VZrS3Se [No. 6] / HSE (remark: doubtful) / calculated electronic band gap: 0.2 eV
In3Sr [No. 221] / WC / formation energy per atom: -0.4 eV per atom
GaNi3Co4 [No. 139], +1% biaxial strain in the (001) plane, other dimensions held / r²SCAN / average DOS within approximately ±0.2 eV of the Fermi level: 0.818 states/eV per atom / spin polarisation near the Fermi level: -64.38 % / maximum site-projected spin moment: 1.852 μB
calcium bismuthide [No. 167], on the lattice of Sr3Bi2 / HSE / calculated electronic band gap: 0.9 eV
V2TeSe6 [No. 162], on the lattice of Sn2TeSe6 / LAK / total magnetic moment per atom: 0.3 Bohr magnetons per atom
NbSn2TiSe8 [No. 156], -2% biaxial strain in the (0001) plane / rVV10 / average DOS within approximately ±0.4 eV of the Fermi level: 0.370 states/eV per atom / strain energy: 7.598 meV per atom / ⟨σ_∥⟩ (tension positive): -2.553 GPa
NiCoZr2Si2 [No. 12], -0.75% uniaxial strain along [100] / OFR2 / average DOS within approximately ±0.2 eV of the Fermi level: 0.575 states/eV per atom
CrNaSe2 [No. 164], at 1.5 GPa / DSH / total magnetic moment per atom: 0.8 Bohr magnetons per atom; vs measured: CrNaSe2 (R-3m) at ambient pressure: saturation moment per atom = 0.75 μB (single crystal, in a saturating field, 2 K, SQUID magnetometry)